DFT results

formula  space group  system  theory  remark  result  experiment
CdI2-type NiTe$_{2}$(10$\bar{1}$0) slab  -  10.0 Å thick layer  DFT-PBEsol  -  work function 4.75 eV  NiTe2 (P-3m1): work function = 4.5 eV (single crystal, (0001) face, 300 K, low-energy cutoff in two-photon photoemission)
CoNiSi2  Pmm2  (110) surface, 8.6 Å film  DFT (LDA)  -  density of states within about 0.2 eV of the Fermi level 0.545 states/eV per atom; largest spin moment on one atom 0.000 μB  -
LiFeI$_{4}$  C2/m  -  rev-vdW-DF2  -  density of states within about 0.2 eV of the Fermi level 0.963 states/eV per atom; spin polarisation near the Fermi level -17.56 %; largest spin moment on one atom 3.385 μB  -
CdCl$_{2}$(001) slab  Pnnm  7.8 Å thick layer  DFT (r2SCAN)  -  electron affinity 4.60 eV  -
Al$_{4}$B$_{4}$N$_{4}$SbAs$_{3}$  P$\bar{6}$m2  -  PBE+D3(BJ)  doubtful  hole mass (harmonic mean over directions) 0.189 m_e  -
B19 WIr(100) slab  -  13.3 Å thick layer  DFT-PBEsol  -  density of states within about 0.2 eV of the Fermi level 0.696 states/eV per atom  -
CdCN$_{2}$  C2/m  -  DFT-PBEsol  doubtful  mean electron effective mass 0.69 m_e  -
ordered Zr$_{0.25}$Ti$_{0.75}$O$_{2}$  C222  neutral $\mathrm{V_{O}}$ center (site 3 of 3), 36-atom supercell  DFT (r2SCAN)  doubtful: the moment doesn't fit the electron count, so bands are partly filled on this k-mesh  net spin moment of the cell 1.551 μB; largest spin moment on one atom 0.180 μB  -
alpha-quartz SiO2  P3121  (0001) surface, 12.9 Å film  SCAN  -  ionization energy 8.74 eV  SiO2 (amorphous): ionisation energy = 9.4 eV
Cs2AgSbBr6 double perovskite  Fm-3m  S substituting for Br, 1 in 18  DFT-PBEsol  -  lattice constant a 10.99 Å; mean distance from the doped site to its 2 nearest neighbours 2.431 Å; change in volume per atom -2.320 %  -
hexagonal ReB2  P63/mmc  Mo substituting for Re, 25% Mo  LAK  -  density of states within about 0.4 eV of the Fermi level 0.255 states/eV per atom  -
PdS2  Pbca  (010) surface, 8.4 Å film  PET-OMAD-S (machine-learned potential)  -  surface energy 0.66 J/m2  -
face-centered cubic Co  -  -  RPBE  -  density of states within about 0.4 eV of the Fermi level 1.126 states/eV per atom; spin polarisation near the Fermi level -70.08 %; largest spin moment on one atom 1.682 μB  Co (cubic close-packed (fcc), nanocrystalline, Fm-3m): ordered moment = 1.8 μB (film, 21.6 nm, for Co, 300 K, SQUID magnetometry)
TiP-type ZrAs  P6$_{3}$/mmc  $\mathrm{P_{As}}$ center (site 1 of 2), dopant: P, 25%  DFT-PBE  -  density of states within about 0.4 eV of the Fermi level 0.328 states/eV per atom  -
HfCoNiSi$_{2}$  I$\bar{4}$m2  -  MACE-MPA-0 (machine-learned potential)  -  formation energy -0.76 eV/atom  -
ordered Hf$_{0.5}$Zr$_{0.5}$NCl  R3m  sheet, 2L  DFT-PBE  doubtful  electron affinity 4.77 eV  -
ordered W$_{0.5}$Mo$_{0.5}$(010) slab  Imma  4.4 Å thick layer  DFT-PBEsol  -  surface energy 3.23 J/m2  -
ordered Sn$_{0.75}$Si$_{0.25}$O$_{2}$  Immm  -  DFT (r2SCAN)  -  mean electron effective mass 0.25 m_e  -
LaIrP(110) slab  I4$_{1}$md  4.4 Å thick layer  optB88-vdW  -  density of states within about 0.2 eV of the Fermi level 0.580 states/eV per atom  -
PtPdSi(010) slab  C2/m  3.9 Å thick layer  DFT (r2SCAN)  -  work function 5.15 eV  -
Tl$_{2}$WCl$_{6}$  Fm$\bar{3}$m  neutral $\mathrm{V_{W}}$ center, 36-atom supercell, referenced to the pure elements  DFT-PBE  -  formation energy 0.03 eV  -
IrMn  P4/mmm  (110) surface, 9.2 Å film  DFT (LDA)  doubtful  work function 5.27 eV  -
zinc blende GeC  -  $\mathrm{P_{C}}$ center, dopant: P, 6.25%  HSEsol  doubtful  net spin moment of the cell 0.250 μB; largest spin moment on one atom 0.010 μB  -
ordered Ge$_{0.125}$Si$_{0.875}$  P1  $\mathrm{B_{Si}}$ center (site 3 of 7), 1 out of 28  LAK  -  theoretical widest gap near the Fermi level 1.078 eV; theoretical gap between filled and empty levels 0.000 eV  -
Re$_{2}$C  P6$_{3}$/mmc  neutral $\mathrm{O_{i}}$ center, 24-atom cell, C-rich growth conditions  DFT (r2SCAN)  doubtful  formation energy 3.08 eV  -
Na$_{2}$CdCl$_{4}$(010) slab  Pbam  17.7 Å thick layer  HSE06@PBE  -  theoretical smallest direct gap 5.311 eV  -
IrCuAl$_{4}$(100) slab  I422  9.1 Å thick layer  SevenNet-0 (machine-learned potential)  -  surface energy 1.20 J/m2  -
CoAuSi$_{2}$(100) slab  Pmn2$_{1}$  7.0 Å thick layer  DFT-PBE  -  work function 4.77 eV  -
wurtzite InP  P63mc  (10-10) surface, 10.9 Å film  DFT-PBE  -  electron affinity 4.20 eV  InP (cubic, F-43m): electron affinity = 4.38 eV
HfVN2  P-6m2  (11-20) surface, 7.1 Å film  DFT-PBEsol  -  work function 2.92 eV  -
ZnSb$_{2}$(001) slab  Pa$\bar{3}$  16.4 Å thick layer  PBE+rVV10L  doubtful: it includes the strain energy of another functional's geometry  surface energy 0.34 J/m2  -
LaYV$_{2}$O$_{8}$(100) slab  I$\bar{4}$m2  3.6 Å thick layer  DFT-PBE  -  ionization energy 6.85 eV  -